[PET-OMat-S (machine-learned potential)] Ni5Pt2Fe (space group No. 123), -1.5% equibiaxial strain in (001): cell volume per atom = 12 Å3/atom
[BKS (force field)] SiO2 (space group No. 5): cell volume per atom = 18 Å3/atom; vs measured: SiO2 (P3221): volume 12.56 Å³/atom (298 K, diffraction)
[revPBE+D3(BJ)] wurtzite GaN (space group No. 186): cell volume per atom = 12 Å3/atom; vs measured: volume 11.52 Å³/atom (diffraction)
[LDA] WMoTe4 (space group P-6m2): cell volume per atom = 24 Å3/atom